According to PET-MAD-S 1.6 (machine-learned potential), Rh1 Sn2 (Fm-3m) has a volume per atom of 21 Å^3/atom. When Rh1 Sn2 (I4/mcm) is measured, the volume is 19.37 Å³/atom (diffraction).
At the r2SCAN meta-GGA level, Ba1 Bi1 Cu1 S3 (P2_1/m) (+1.5% uniaxial strain along [010]) shows a volume per atom of 25 Å^3/atom.
At the SevenNet-l3i5 (machine-learned potential) level, Ag1 Co2 In4 Ti4 (P2/m) (+2.4% biaxial strain in the (001) plane) shows a volume per atom of 18 Å^3/atom.
According to DFT (PBEsol), La3 N2 Sn1 (I4/mmm) has a volume per atom of 24 Å^3/atom.
At the MACE-MPA-0 (machine-learned potential) level, Ag1 Sc2 (I4/mmm) shows a volume per atom of 22 Å^3/atom.
According to HSE06 hybrid DFT, La2 Ni1 Sn1 (Pnma) has a volume per atom of 28 Å^3/atom.
According to DFT (PBEsol), A15 V3Si (Pm-3n) (+0.5% uniaxial strain along [110]) has a volume per atom of 13 Å^3/atom. Experiment gives unstrained V3Si (Pm-3n) a volume of 13.15 Å³/atom (diffraction).
According to PET-MAD-S 1.6 (machine-learned potential), Cu1 Nb4 Rh1 (Cmmm) has a volume per atom of 16 Å^3/atom.
According to DFT (PBEsol), As1 Co3 P2 Sc6 (C2) (at 5 GPa) has a volume per atom of 16 Å^3/atom.
According to DFT (PBEsol), Al7 As6 In1 N2 (Pmm2) has a volume per atom of 20 Å^3/atom.
According to HSE06 hybrid DFT, C2 N3 Ti5 (Immm) has a volume per atom of 10 Å^3/atom.
According to PET-OMat-S (machine-learned potential), Pt2 Sb1 Y1 (P6_3/mmc) has a volume per atom of 21 Å^3/atom.
According to DFT (PBEsol), Ti3MoRu3Co (P4mm) (+1% biaxial strain in the (100) plane) has a volume per atom of 14 Å^3/atom.
At the DFT (PBEsol) level, MnPt4Ni5 (P4/m) shows a volume per atom of 13 Å^3/atom.
According to DFT (PBEsol), Al3 Hf2 Ru1 (P6_3/mmc) (+1.2% uniaxial strain along [11-20]) has a volume per atom of 17 Å^3/atom.
According to PET-MAD-S 1.6+D3(BJ) (machine-learned potential), Al4 B2 P3 Sb3 (P-4m2) has a volume per atom of 21 Å^3/atom.